First-principles data

Formula	Symmetry	System	experiment	Functional	Remark	Result
NiCoO2	R-3m	-	-	GGA-PBEsol	-	mean magnitude of the group velocity on the Fermi surface 2.185 10⁵ m/s
rock-salt TiC	Fm3̄m, cubic	+1% biaxial strain in the (111) plane	-	GGA-PBEsol	doubtful	mean magnitude of the group velocity on the Fermi surface 5.345 10⁵ m/s
Ag	Fm-3m	-	shear modulus 28 GPa (approximate), Young's modulus 79 GPa (fcc), C11 124 GPa (single crystal, 300 K), C12 90.7 GPa (fcc, single crystal, 298 K, adiabatic), C44 46.5 GPa (single crystal, 300 K)	GGA-PBEsol	-	mean magnitude of the group velocity on the Fermi surface 14.14 10⁵ m/s; G_Hill 35.65 GPa; polycrystalline Young's modulus (Hill) 97.26 GPa; c11 144.6 GPa; c12 106.7 GPa; c44 54.33 GPa
hexagonal ZrCrN₂	P6̄m2, hexagonal	-	-	GGA-PBE	-	mean magnitude of the group velocity on the Fermi surface 1.621 10⁵ m/s
rhombohedral CuGaAsCl	R3m, rhombohedral	-	-	r²SCAN+D3(BJ)	-	mean magnitude of the group velocity on the Fermi surface 3.913 10⁵ m/s
L12 ScIn₃	-	-1.5% biaxial strain in the (111) plane	-	GGA-PBEsol	doubtful	mean magnitude of the group velocity on the Fermi surface 5.701 10⁵ m/s
cubic AgSb₃	Pm3̄m, cubic	-	-	r²SCAN	doubtful	mean magnitude of the group velocity on the Fermi surface 7.670 10⁵ m/s
tetragonal ScTaMnCo	P4mm, tetragonal	-	-	GGA-PBE	-	mean magnitude of the group velocity on the Fermi surface 2.927 10⁵ m/s; max. atomic spin moment m_s 0.406 μ_B
NaSn3	Pm-3m	+2.4% uniaxial strain along [001], other dimensions held	-	r²SCAN	doubtful	mean magnitude of the group velocity on the Fermi surface 7.210 10⁵ m/s
auricupride (AuCu₃)	-	+0.8% biaxial strain in the (001) plane	-	r²SCAN	doubtful	mean magnitude of the group velocity on the Fermi surface 8.772 10⁵ m/s
L12 TiPd₃	-	-	-	r²SCAN	-	mean magnitude of the group velocity on the Fermi surface 2.675 10⁵ m/s
tetragonal Ag₂CuSn	I4̄m2, tetragonal	-	-	rVV10	doubtful	mean magnitude of the group velocity on the Fermi surface 9.157 10⁵ m/s
L10 NiCu	P4/mmm, tetragonal	+3% biaxial strain in the (100) plane	-	LDA	-	mean magnitude of the group velocity on the Fermi surface 2.938 10⁵ m/s; E_strain 21.16 meV per atom; mean in-plane stress (negative in compression) 10.20 GPa
Mg2PdZn	P4/mmm	+0.5% uniaxial strain along [001]	-	LDA	doubtful	mean magnitude of the group velocity on the Fermi surface 9.595 10⁵ m/s
trigonal AuNiPdSn	P3m1, trigonal	-	-	LDA	-	mean magnitude of the group velocity on the Fermi surface 3.907 10⁵ m/s
HfN	P63/mmc	+1.6% uniaxial strain along [0001]	-	GGA-PBE	doubtful	mean magnitude of the group velocity on the Fermi surface 6.402 10⁵ m/s
trigonal PtCo₂Ni	P3m1, trigonal	-	-	GGA-PBEsol	-	mean magnitude of the group velocity on the Fermi surface 3.603 10⁵ m/s; spin polarization near the Fermi level -60.84 %; max. atomic spin moment m_s 1.845 μ_B
hexagonal HfMoN₂	P6̄m2, hexagonal	-	-	r²SCAN	doubtful	mean magnitude of the group velocity on the Fermi surface 2.714 10⁵ m/s
tetragonal CuAl₃	P4/mmm, tetragonal	-	-	GGA-PBEsol	doubtful	mean magnitude of the group velocity on the Fermi surface 10.35 10⁵ m/s
tetragonal Ru₂GeSi	P4/mmm, tetragonal	+1% biaxial strain in the (110) plane	-	revTPSS	doubtful	mean magnitude of the group velocity on the Fermi surface 7.636 10⁵ m/s
hexagonal ZrN	P6₃/mmc, hexagonal	-	-	r²SCAN	doubtful	mean magnitude of the group velocity on the Fermi surface 4.667 10⁵ m/s
simple cubic Sb	-	at 8 GPa	-	LDA	-	mean magnitude of the group velocity on the Fermi surface 16.88 10⁵ m/s
cubic EuCu	Pm3̄m, cubic	-	-	GGA-PBE	-	mean magnitude of the group velocity on the Fermi surface 2.990 10⁵ m/s; max. atomic spin moment m_s 6.571 μ_B
cubic LaPb₃	Pm3̄m, cubic	on the lattice of LaSn3	-	GGA-PBEsol	doubtful	mean magnitude of the group velocity on the Fermi surface 5.673 10⁵ m/s
B2 MoW	-	-	-	GGA-PBE	doubtful	mean magnitude of the group velocity on the Fermi surface 5.726 10⁵ m/s
monoclinic IrRhCo₂	P2/m, monoclinic	-	-	GGA-PBEsol	doubtful	mean magnitude of the group velocity on the Fermi surface 2.309 10⁵ m/s
hexagonal AuAg	P6̄m2, hexagonal	-	-	GGA-PBE	-	mean magnitude of the group velocity on the Fermi surface 12.38 10⁵ m/s; energy relative to the CuPt-type phase 9.03 meV per atom
hexagonal WP	P6₃mc, hexagonal	-	-	GGA-PBEsol	doubtful	mean magnitude of the group velocity on the Fermi surface 4.466 10⁵ m/s
α-Ta2C	P-3m1	-	-	WC	doubtful	mean magnitude of the group velocity on the Fermi surface 4.016 10⁵ m/s
rhombohedral VNbCB	R3m, rhombohedral	on the lattice of VNbCN	-	r²SCAN	-	mean magnitude of the group velocity on the Fermi surface 4.039 10⁵ m/s
face-centered cubic Au	-	-	shear modulus 27 GPa (fcc), Young's modulus 79 GPa (annealed), C11 186 GPa (single crystal, 298 K, adiabatic), C12 157 GPa (fcc), C44 45.4 GPa (single crystal, 0 K)	r²SCAN	-	mean magnitude of the group velocity on the Fermi surface 14.26 10⁵ m/s; G_Hill 19.33 GPa; polycrystalline Young's modulus (Hill) 55.66 GPa; c11 170.2 GPa; c12 147.1 GPa; c44 27.26 GPa
rhombohedral Sn₂CGe	R3m, rhombohedral	+2.25% biaxial strain in the (0001) plane, other dimensions held	-	revPBE	doubtful	mean magnitude of the group velocity on the Fermi surface 4.245 10⁵ m/s